Computed values

Mg2CaN2 (P-3m1, no. 164), (0001) biaxial strain, ε_∥ = -2.4%, ε_⊥ = 0 by HSE → theoretical band gap 3.62 eV; vs lab value: unstrained Mg2CaN2 (trigonal P-3m1): band gap = 3.2 eV (powder, 300 K, diffuse reflectance)
ScInN2 (P3m1), -2% biaxial strain in the (0001) plane by GGA-PBEsol → theoretical band gap 1.47 eV
ScB2C2 (P4/mbm), on the lattice of YB2C2 by GGA-PBEsol → theoretical band gap 0.00 eV
BaF2 (Fm-3m, no. 225), constrained to the PbF2 lattice by GGA-PBE → theoretical band gap 7.22 eV; vs lab value: unstrained BaF2 (Fm-3m): band gap = 10.5 eV
Li3Sb (Fm-3m), +3.6% shear strain between [001] and [110] by HSE06@PBE → theoretical band gap 1.10 eV; vs lab value: unstrained Li3Sb (β, Fm-3m): band gap = 1.25 eV
α-GeTe (R3m, no. 160), ε_biax = +1.2% in the (0001) plane by B3PW91 → theoretical band gap 1.15 eV; vs lab value: unstrained GeTe (R3m): optical gap = 0.8 eV (crystalline, approximate absorption edge, probably Burstein-shifted above the true gap)
CsCl-type LiHg (Pm-3m) by GGA-PBE → theoretical band gap 0.00 eV
hawleyite (CdS), (001) biaxial strain, ε_∥ = -3.6%, ε_⊥ = 0 by GW (G0W0 from PBE) → theoretical band gap 2.08 eV; vs lab value: unstrained CdS (sphalerite, F-43m): band gap = 2.42 eV (298 K)
AlInO3 (R3m, no. 160), ε_biax = -1.5% in the (0001) plane by HSE06@PBE → theoretical band gap 4.10 eV
rock-salt NaBr (Fm-3m, no. 225) by HSE → theoretical band gap 5.27 eV; vs lab value: band gap = 7.7 eV (single crystal)
α-Li2O, (001) biaxial strain, ε_∥ = -3%, ε_⊥ = 0 by GW (G0W0 from PBEsol) → theoretical band gap 7.49 eV; vs lab value: unstrained Li2O (Fm-3m): band gap = 8.0 eV
KBrO3 (R3m) by HSE06@PBE → theoretical band gap 4.86 eV
CuPtMo2 (P4mm, no. 99) by r²SCAN → theoretical band gap 0.00 eV
Pd2LaAs2 (I4/mmm, no. 139) by r2SCAN+SOC → theoretical band gap 0.00 eV; vs lab value: band gap = 0 eV (ThCr2Si2 type, collapsed tetragonal, a metal, no gap)
TiGe3 (I4/mmm, no. 139), constrained to the TiGa3 lattice by GGA-PBEsol → theoretical band gap 0.00 eV
In3Lu (Pm-3m, no. 221) by GGA-PBE → theoretical band gap 0.00 eV; vs lab value: band gap = 0 eV (a metal, no gap)
ZnMgSe2 (R-3m, no. 166), ε_biax = +1% in the (0001) plane by WC → theoretical band gap 0.30 eV
GaP, ε_biax = -0.75% in the (001) plane by GGA-PBEsol → theoretical band gap 1.37 eV; vs lab value: unstrained GaP (cubic, F-43m): band gap = 2.26 eV (300 K)
cubic antiperovskite K3OI, at p = 4 GPa by HSE → theoretical band gap 2.74 eV
InSb, constrained to the GaSb lattice by vdW-DF-C09 → theoretical band gap 0.73 eV; vs lab value: unstrained InSb (zincblende, F-43m): band gap = 0.17 eV (300 K)
ZnMgO2 (P3m1, no. 156) by HSE06@PBE → theoretical band gap 3.59 eV; vs lab value: Mg0.5Zn0.5O (alloy): band gap = 4.5 eV (film, metastable solid solution)
rock-salt SrS by r²SCAN → theoretical band gap 2.90 eV; vs lab value: band gap = 4.1 eV (298 K)
layered LiRhO2 (R-3m), +1.6% uniaxial strain along [11-20] by GGA-PBEsol → theoretical band gap 1.29 eV
antifluorite Be2C by GW (G0W0 from PBE) → theoretical band gap 1.95 eV